tetragonal Pd4SiP (110) surface (I41/amd), 6.0 Å slab
functional: optB88-vdW
work function Φ: 4.72 eV

cubic CoRuTaMg (F-43m), neutral cobalt-on-magnesium antisite defect (Co_Mg), 32-atom simulation cell
functional: GGA-PBEsol
density of states within about 0.4 eV of the Fermi energy: 0.452 states/eV per atom
spin polarization P close to the Fermi level: -18.14 %
total spin magnetic moment of the cell: 2.928 Bohr magnetons
largest on-site spin moment: 1.763 Bohr magnetons

tetragonal Ir3FeHf4 (I4/mmm), neutral iridium-on-hafnium antisite defect (Ir_Hf), relative to the pure elements, supercell of 32 atoms
functional: GGA-PBEsol
remark: doubtful
E_form: 1.78 eV

monoclinic Zn2Be2Te3S (Cm)
functional: PET-OMat-S (machine-learned potential)
B_0: 53 GPa

CsPrS2 (R-3m)
functional: TASK
net magnetization: 0.50 Bohr magnetons per atom

Hf3Ni4Si2 (P31m), neutral Hf vacancy, 27-atom cell, from the pure elements
functional: PET-OMat-S (machine-learned potential)
E_form: 3.46 eV

BiNbO4 (P-1), Ag substituting for Bi (6-fold site), 1 in 4
functional: B3PW91
calculated largest energy gap near the Fermi level: 2.101 eV
calculated E_LUMO − E_HOMO: 1.879 eV
observed: undoped BiNbO4 (P-1): band gap 3.36 eV (powder, diffuse reflectance)

orthorhombic KCNS
functional: MACE-MPA-0 (machine-learned potential)
atomic volume: 22.2 Å³/atom
observed: volume 20.93 Å³/atom (diffraction)